Simulation summary

## alabandite (manganese(II) sulfide), at 12 GPa
PBE results
remark: not the ground state; without LO-TO splitting
highest-frequency Γ mode without LO–TO splitting: 299 cm-1
expt.: MnS (rock salt, Fm-3m) at ambient pressure: highest zone-centre phonon = 185 cm⁻¹ (infrared reflectance)

## LaAl4 in I4/mmm
PET-OMat-S (machine-learned potential) results
remark: without LO-TO splitting
highest-frequency Γ mode without LO–TO splitting: 363 cm-1

## MgZnSe₂ in R3m, +1.5% biaxial strain in the (0001) plane, other dimensions held
PET-MAD-S 1.6 (machine-learned potential) results
remark: without LO-TO splitting
highest-frequency Γ mode without LO–TO splitting: 291 cm-1

## copper iodide-V, -2% uniaxial strain along [110]
LDA results
remark: without LO-TO splitting
highest-frequency Γ mode without LO–TO splitting: 183 cm-1
expt.: unstrained CuI (F-43m): highest zone-centre phonon = 133 cm⁻¹ (single crystal, 80 K, Raman)

## 2H-copper scandium oxide in P6₃/mmc
r²SCAN results
remark: without LO-TO splitting
highest-frequency Γ mode without LO–TO splitting: 746 cm-1

## Mn₂CdZn in P4/mmm
PET-OMat-S (machine-learned potential) results
remark: without LO-TO splitting
highest-frequency Γ mode without LO–TO splitting: 214 cm-1

## LiGaO2 in P4/mmm, +1.6% uniaxial strain along [001]
PBEsol+D3(BJ) results
remark: without LO-TO splitting
highest-frequency Γ mode without LO–TO splitting: 636 cm-1

## SrV₂As₂ in P-3m1
MACE-MPA-0 (machine-learned potential) results
remark: without LO-TO splitting
highest-frequency Γ mode without LO–TO splitting: 208 cm-1

## ScGa₂AlN₄ in P-42m
PET-MAD-S 1.6 (machine-learned potential) results
remark: without LO-TO splitting
highest-frequency Γ mode without LO–TO splitting: 716 cm-1

## Na₂Li₂OI₂ in I4/mmm
SevenNet-0 (machine-learned potential) results
remark: without LO-TO splitting
highest-frequency Γ mode without LO–TO splitting: 552 cm-1

## VHfCN in R3m
PET-OMat-S (machine-learned potential) results
remark: without LO-TO splitting
highest-frequency Γ mode without LO–TO splitting: 660 cm-1

## Zr₃NbSe₈ in Pmm2
GFN1-xTB (tight binding) results
remark: doubtful: it relaxed to a cell whose proportions differ from the given one's by over 8%; without LO-TO splitting
highest-frequency Γ mode without LO–TO splitting: 247 cm-1